First-principles data

- TiZrSiGe (Pmmm, No. 47): GGA-PBEsol volume 16.5 Å³/atom
- Zn3HgSe4 (P3m1, No. 156): HSE06@PBE calculated smallest direct gap 0.978 eV
- NbTiSr2O6 (P4/mmm, No. 123), (001) plane strained biaxially by +3%: MACE-MPA-0 (machine-learned potential) lowest optical phonon at the zone centre (negative if imaginary) -46.75 cm⁻¹
- GaSb (P4/mmm, No. 123): DFT-LDA density of states within about 0.2 eV of the Fermi level 0.537 states/eV per atom, mean Fermi velocity 9.730 10⁵ m/s
- W2S3Se (P-6m2), P-6m2 order with 20% unlike pairs: HSE06@PBE calculated band gap 0.99 eV
- IrCo3 (P-6m2): GGA-PBEsol volume 11.6 Å³/atom
- V3TaN4 (R-3m, No. 166), under an applied pressure of 1.5 GPa: r²SCAN calculated band gap 0.00 eV
- Sc4AlN5 (R-3m): PET-OMat-S (machine-learned potential) bulk modulus 199 GPa
- CdMgSSe (Pmm2, No. 25): HSE calculated band gap 2.71 eV
- C15 Al2Sc: GGA-PBEsol lattice constant a 7.527 Å, density 3.082 g/cm³, mean distance to the nearest neighbour 2.814 Å, shortest distance from Sc to its first shell of neighbours 3.120 Å, longest distance from Sc to its first shell of neighbours 3.259 Å; vs experimental value: a = 7.58 Å (powder XRD), density 3.017 g/cm³ (X-ray density)
- Sr2NbPbO6 (P4/mmm), at 12 GPa: GGA-PBE calculated band gap 0.00 eV
- CdSiO3 (Pmn21, No. 31), using the ZnSiO3 cell parameters: HSE calculated band gap 3.24 eV; vs experimental value: unstrained CdSiO3 (P21/c): band gap 5.1 eV (powder, 10 K, synchrotron UV-VUV luminescence excitation edge)
- CdCl2, sheet: HSE calculated band gap 5.54 eV
- NbTa5N6 (Cm, No. 8): r²SCAN (remark: doubtful) density of states within about 0.4 eV of the Fermi level 0.104 states/eV per atom
- ZrSnSSe3 (P3m1), -1% biaxial strain in the (0001) plane: PBE+D3(BJ) strain normal to the (0001) plane 0.567 %
- Zn3HgS4 (P3m1, No. 156), under +1.12% shear between [1-100] and [11-20]: WC hole mass (harmonic mean over directions) 0.524 m_e
- GeTiO3 (Amm2, No. 38): r²SCAN hole mass (harmonic mean over directions) 0.695 m_e
- Ge7C (P3m1), -0.8% biaxial strain in the (0001) plane: PET-MAD-S 1.6 (machine-learned potential) volume 19.8 Å³/atom
- Ag2Ga (P-62m), at 6 GPa: GGA-PBE (remark: doubtful) density of states at the Fermi level 0.320 states/eV per atom
- HFeSe2 (Pnnm, No. 58): GGA-PBE longest distance from Fe to its first shell of neighbours 2.444 Å
- WNbS4 (Cm, No. 8): r²SCAN density of states within about 0.2 eV of the Fermi level 0.406 states/eV per atom
- AlW6SiC4 (P-6m2, No. 187), using the Ti6AlSiC4 cell parameters: PW91 density of states within about 0.4 eV of the Fermi level 0.618 states/eV per atom
- HgCdCs2H6 (Fm-3m, No. 225): PBE+SOC density of states within about 0.2 eV of the Fermi level 0.112 states/eV per atom
- SnTiBa2O6 (P4/mmm, No. 123), +4.5% uniaxial deformation along [110], cell otherwise fixed: GGA-PBE calculated smallest direct gap 1.655 eV